Computed values

- Co (cobalt metal), (0001)-oriented slab, about 14 Å thick: PBE total magnetic moment per atom 1.67 μ_B/atom
- rhombohedral CaHfNP (space group R3m): PBE volume per atom 16.7 Å³ per atom
- lanthanum dititanate pyrochlore, Li$_{\mathrm{i}}^{0}$, 44-atom cell: r2SCAN total magnetization of the cell 1 μ_B, max. atomic spin moment m$_{s}$ 0.382 μ_B
- zinc-blende cadmium monosulfide(110) surface, 6.2 Å film: r2SCAN surface energy per unit area 0.50 J m-2
- monoclinic NbTe$_{4}$W (space group Cm), nanosheet, 1 layer: rVV10 average DOS within approximately ±0.2 eV of the Fermi level 0.672 states/eV per atom
- wurtzite magnesium monoxide(10$\bar{1}$0) surface (space group P6$_{3}$mc), 5.7 Å film: TPSS electron affinity (EA) 2.43 eV [observed: MgO (rocksalt, Fm-3m): electron affinity 0.85 eV (300 K)]
- FeCo2 (space group Cmcm), (001) surface, 10.2 Å film: r2SCAN total magnetic moment per atom 2.11 μ_B/atom
- orthorhombic Ir$_{2}$NbO$_{8}$Ti (space group Cmmm), F$_{\mathrm{O}}$ (next to 2 Ir and 1 Ti), 1 in 16: r2SCAN average DOS within approximately ±0.4 eV of the Fermi level 0.216 states/eV per atom
- rhombohedral C$_{2}$TaV (space group R$\bar{3}$m), Mo$_{\mathrm{V}}$, 14.3% Mo: PBE average DOS within approximately ±0.4 eV of the Fermi level 0.433 states/eV per atom
- tetragonal CN$_{2}$Ti$_{2}$Zr(110) surface (space group I4mm), 6.6 Å film: r2SCAN surface energy per unit area 1.51 J m-2
- rhombohedral InO$_{3}$Sc (space group R3c): PBE unit-cell edge length a 5.467 Å, c 14.64 Å, mass per unit volume 5.463 g/cc, mean nearest-neighbour distance 2.095 Å, mean Sc–neighbor distance (6 nearest neighbors) 2.152 Å
- trigonal Ga$_{6}$N$_{5}$P (space group P3m1), O$_{\mathrm{N}}$ (site 3 of 5), 6.67% O: r2SCAN average DOS within approximately ±0.4 eV of the Fermi level 0.080 states/eV per atom
- Si3N4, (0001) film, about 7 Å thick, with Sb for the outermost N: r2SCAN+rVV10 electron affinity (EA) 3.74 eV
- Fe3Pt6Ni2Ag (space group C2/m): WC average DOS within approximately ±0.4 eV of the Fermi level 0.875 states/eV per atom, spin polarization around the Fermi energy -51.58 %, max. atomic spin moment m$_{s}$ 3.255 μ_B
- rhombohedral Al$_{2}$MgN$_{2}$(11$\bar{2}$0) surface (space group R$\bar{3}$m), 4.5 Å film: LDA (remark: doubtful: it includes the strain energy of another functional's geometry) surface energy per unit area 2.28 J m-2
- cubic MoRu(110) surface (space group Pm$\bar{3}$m), 11.0 Å film: PET-OMat-S (machine-learned potential) (remark: doubtful: the cells may differ in a second way, such as a distortion that only some of them made, so their differences needn't come from the stated change) surface energy per unit area 1.56 J m-2
- trigonal GeSi$_{7}$ (space group P3m1), v$_{\mathrm{Si}}^{0}$ (site 3 of 7), 32-atom cell, Ge-rich: LDA (remark: doubtful: it includes the strain energy of another functional's geometry) energy of formation 2.72 eV
- orthorhombic HfTiO$_{4}$ (hafnium titanate) (space group Pmma), (100) surface plane, 5.8 Å film: r2SCAN electron affinity (EA) 4.06 eV
- monoclinic O$_{5}$TaV(010) surface (space group P2$_{1}$/m), 3.7 Å film: r2SCAN+rVV10 computed VBM–CBM gap 2.24 eV
- tetragonal SnF$_{2}$ (tin difluoride) (space group P4$_{1}$2$_{1}$2), Li$_{\mathrm{Sn}}$, 1 in 8: LDA (remark: doubtful: it includes the strain energy of another functional's geometry) substitution energy -0.80 eV
- Ge3SiO8 (space group P2/m): r2SCAN unit-cell edge length a 4.351 Å, lattice parameter b 2.821 Å, c 8.720 Å
- Ba$_{2}$O$_{6}$PbSn, (100)-oriented slab, about 9 Å thick: r2SCAN ionisation energy 6.11 eV
- RuFe2Ni (space group P4/mmm), (110) surface, 4.2 Å film: r2SCAN average DOS within approximately ±0.2 eV of the Fermi level 0.789 states/eV per atom, spin polarization around the Fermi energy -35.16 %, max. atomic spin moment m$_{s}$ 3.260 μ_B
- orthorhombic Mn$_{2}$P$_{2}$PtRu (space group Pmn2$_{1}$): PET-OMat-S (machine-learned potential) VRH shear modulus G 52.99 GPa, E$_{VRH}$ 140.2 GPa
- tetragonal MgS$_{2}$SeZn$_{2}$(100) surface (space group I$\bar{4}$m2), 6.0 Å film: PBE electron affinity (EA) 3.59 eV
- face-centered cubic elemental ruthenium: optB88-vdW volume per atom 14.0 Å³ per atom [observed: Ru (P63/mmc): volume 13.55 Å³/atom (diffraction)]
- cubic Cd$_{3}$F$_{8}$Sr (space group Pm$\bar{3}$m): PBEsol conduction-band effective mass 0.42 m_e
- tetragonal BrN$_{3}$SnTi$_{2}$(110) surface (space group P4/mmm), 8.6 Å film: PBE (remark: doubtful: it includes the strain energy of another functional's geometry) surface energy per unit area -0.59 J m-2
- SiO2 (space group C2221), (110) surface, 12.9 Å film: LDA ionisation energy 7.12 eV [observed: SiO2 (amorphous): ionisation energy 9.4 eV]
- Hf$_{4}$S$_{4}$SeTe$_{3}$, nanosheet: HSE06 computed VBM–CBM gap 0.39 eV
- akimotoite (MgSiO3) (space group R-3), (0001) surface, 4.6 Å film: PBE electron affinity (EA) 1.28 eV
- hexagonal N$_{3}$NbTa$_{2}$ (space group P$\bar{6}$), v$_{\mathrm{N}}^{0}$, 36-atom cell, from the pure elements: PBE (remark: doubtful: it includes the strain energy of another functional's geometry) energy of formation 2.94 eV